LDA predicts that ScGaO3 [P63/mmc] has a direction-averaged hole mass m_h (harmonic mean) of 0.632 mₑ. r2SCAN+D3(BJ) predicts that C4H5BrN2O [P-1] (at 1 GPa) (remark: without LO-TO splitting) has a highest Γ-point phonon frequency of 3626 cm⁻¹. r2SCAN predicts that HfCuF6 [P-3] has a largest atomic spin magnetic moment of 0.948 μB. LDA gives CaFeIrGe2 [I-4m2] a net spin moment of 0.07 μB/atom. HSE06 predicts that Mn4CuTe8 [F-43m] has a formation energy per atom of -0.36 eV atom⁻¹. GW (G0W0@PBEsol) gives ScInAl2N4 [P3m1] (-1% [0001] uniaxial strain) a calculated bandgap energy of 2.87 eV. PBEsol gives In2Ga3As2P3 [Imm2] a formation energy per atom of -0.27 eV atom⁻¹. r2SCAN gives titanium nitride [P-6m2] a net spin moment of 0.38 μB/atom. HSE06 predicts that tungsten(VI) oxide [P-421m] (-2.4% [001] uniaxial strain) has a calculated smallest direct gap of 2.900 eV. When unstrained WO3 (P21/c) is measured, the smallest direct gap is 3.5 eV (direct optical gap, photoelectrochemical). vdW-DF-cx predicts that Sc2FeAl4Ga2 [I4/mmm] has a formation energy per atom of -0.48 eV atom⁻¹. optPBE-vdW gives Ba3Au2Zn2P4 [P-3m1] (biaxially strained by -1% in the (0001) plane) (remark: doubtful) an E_strain of 1.822 meV atom⁻¹. rev-vdW-DF2 gives V5S4Se6 [P3m1] (-2.4% [1-100] uniaxial strain) a calculated bandgap energy of 0.00 eV. r2SCAN predicts that VNiSi3 [P2/m] (on the lattice of HfNiSi3) has a net spin moment of 0.38 μB/atom. HSE06 gives Mg6GeO8 [Fm-3m] an a of 8.379 Å, a crystallographic density D_x of 3.912 g/cm^3, an average distance from each atom to its closest neighbor of 2.005 Å, a minimum first-shell distance around Mg of 2.095 Å and a d_max from Mg to its first coordination shell of 2.104 Å. PBEsol gives Nb7Mo [P4/mmm] (biaxially strained by -1.5% in the (110) plane) a mean atomic volume of 17.0 A^3/atom. r2SCAN gives SrAuO2 [R-3m] a c13 of 57.80 GPa, a c33 of 142.0 GPa, a c44 of 6.57 GPa, a Poisson's ratio (Voigt–Reuss–Hill average) of 0.400, a polycrystalline longitudinal elastic wave velocity v_l of 3.485 km s⁻¹ and a polycrystalline shear wave velocity of 1.426 km s⁻¹. r2SCAN+D3(BJ) predicts that C10H6Tl2F4N4 [C2/m] (at 4 gigapascals) has an a of 9.528 Å, a lattice constant b of 8.519 Å, a cell length c of 6.614 Å, a crystallographic density D_x of 4.125 g/cm^3, an average distance from each atom to its closest neighbor of 1.367 Å and a minimum first-shell distance around N of 1.324 Å. PET-OMat-S (machine-learned potential) predicts that Pb10SSeTe8 [C2/m] has a mean atomic volume of 34.1 A^3/atom. PBEsol gives NiAu2 [C2/m] (at 8 GPa) a d_max from Ni to its first coordination shell of 2.797 Å and a relative change in volume ΔV/V_0 of -3.824 %. HSE06+BSE gives Ba2LaNbO6 [C2/m] (+3% [010]/[100] shear strain) (remark: doubtful) a binding energy E_b of the lowest-energy direct exciton of 0.655 eV, a lowest optically allowed excitonic transition energy of 4.301 eV and a real part of the complex refractive index at 589 nm with excitonic effects of 2.232. r2SCAN predicts that wurtzite zinc telluride has a calculated bandgap energy of 1.83 eV. In the lab, ZnTe (P63mc) shows a band gap of 2.3 eV (nanostructure, micro-photoluminescence of single nanowires at room temperature). LAK gives MnFe5Co2 [I4/mmm] a density of states within about 0.2 eV of the Fermi energy of 0.584 states/eV per atom, a spin polarisation in the vicinity of the Fermi level of -61.55 % and a largest atomic spin magnetic moment of 2.983 μB. PET-MAD-S 1.6+D3(BJ) (machine-learned potential) predicts that Al7PSb6 [I-4m2] has a bulk elastic modulus of 55 GPa. PBEsol predicts that tin carbide [P3m1] has a mean atomic volume of 15.9 A^3/atom. v2-sregTM predicts that L12-ordered Fe3Pt (+1.5% [110] uniaxial strain) has a Fermi velocity averaged over the Fermi surface of 3.537 10⁵ m/s, a spin polarisation in the vicinity of the Fermi level of -64.52 % and a largest atomic spin magnetic moment of 2.859 μB. Experimentally, unstrained Fe3Pt (Pm-3m) has an ordered moment of 2.7 μB (for Fe). PBEsol predicts that calcium selenite [P21/c] (ε_biax = +1.5% in the (010) plane, all other strains zero) (remark: doubtful) has a direction-averaged hole mass m_h (harmonic mean) of 3.472 mₑ. SevenNet-l3i5 (machine-learned potential) predicts that LaRuPtSi2 [P4/nmm] has a bulk elastic modulus of 145 GPa. r2SCAN gives ScTi2VO6 [R3] (R3 order with 25% unlike pairs) a largest atomic spin magnetic moment of 2.373 μB and a relative energy vs. the R3 ordering with 100% heteroatomic pairs of -13.79 meV atom⁻¹. HSE06 gives CdZn5S6 [R3] (+3% [11-20] uniaxial strain) a calculated bandgap energy of 2.98 eV. r2SCAN gives Zr2NiAs2 [P63/mmc] a formation energy per atom of -1.15 eV atom⁻¹. r2SCAN predicts that CuSnCl3 [Pm] has a lowest zone-centre optic mode frequency (negative when imaginary) of 18.05 cm⁻¹. r2SCAN+rVV10 predicts that Cr2Ni2AgAu3 [Fmmm] has a mean atomic volume of 14.8 A^3/atom.